Computed values

DFT (PBEsol) run on CaBSi (P-6m2), (11-20) surface, 10.6 Å film finished: density of states within about 0.2 eV of the Fermi energy = 0.438 states/eV per atom
PET-OMAD-S (machine-learned potential) run on InK4Br5 (I4/m, tetragonal) finished: volume per atom = 34.9 Å^3/atom
HSE06 hybrid DFT run on Pt4Se3S (P-1, triclinic) finished: mean Se–neighbor distance (4 nearest neighbors) = 2.445 angstrom
DFT (PBEsol) run on lithium hexahydridoplatinate(IV) (Fm-3m, cubic), gallium at the platinum position (Ga(Pt)), 1 out of 8 finished: total magnetization of the cell = 1 Bohr magnetons, largest single-site spin moment (m_max) = 0.101 Bohr magnetons
r2SCAN+rVV10 run on La3Y5S8 (R-3m), neutral H interstitial, 32-atom cell, from the pure elements finished: formation enthalpy = -0.12 eV
HSE06 hybrid DFT run on Ag5La4Sr, (110) slab, approx. thickness 8 Å, Cd instead of the outermost Ag finished: electron work function = 3.25 eV
HSE06 hybrid DFT run on BaRh2B2 (I4/mmm), neutral B vacancy, 25-atom cell finished: density of states within about 0.4 eV of the Fermi energy = 0.304 states/eV per atom
PET-MAD-S 1.6 (machine-learned potential) run on B4As3P (P63mc, hexagonal) finished: shear sound speed (polycrystalline) = 5.218 km s⁻¹, elastic Debye temperature θD = 722.2 K
r2SCAN+SOC run on AlPt5 (110) surface (C2/m, monoclinic), 10.9 Å thick finished: electron work function = 5.11 eV
HISS run on AlRhIrMg (F-43m, cubic), neutral antisite iridium on the magnesium sublattice (Ir(Mg)), 32 atoms per supercell finished: density of states within about 0.4 eV of the Fermi energy = 0.216 states/eV per atom
r2SCAN+SOC run on Th2K3Rb5Se8 (P1, triclinic) (remark: doubtful: it includes the strain energy of another functional's geometry) finished: mixing enthalpy with respect to C2/m K4ThSe4 and C2/m Rb4ThSe4 = 2.327 meV/atom
DFT-LDA run on kotulskite (PdTe) (P63/mmc), (11-20) surface, 10.4 Å film finished: calculated bandgap = 0.00 eV [experimental value: bulk PdTe (NiAs type, P63/mmc): band gap = 0 eV (a metal, no gap)]
GW (G0W0 from HSE06) run on GaBP2 (P3m1) finished: calculated largest spacing between adjacent energy levels near the Fermi level = 1.143 eV, calculated energy gap between occupied and unoccupied states = 1.143 eV
DD-r2SCANH run on Sn2Ge3Si7 (Pm, monoclinic) finished: calculated largest spacing between adjacent energy levels near the Fermi level = 0.831 eV, calculated energy gap between occupied and unoccupied states = 0.831 eV
r2SCAN+D3(BJ) run on NiPtS4 (P2/m, monoclinic) finished: density of states within about 0.2 eV of the Fermi energy = 0.270 states/eV per atom
DFT-LDA run on barium disulfide (C2/c, monoclinic) finished: volume per atom = 27.5 Å^3/atom [experimental value: volume = 29.04 Å³/atom (diffraction)]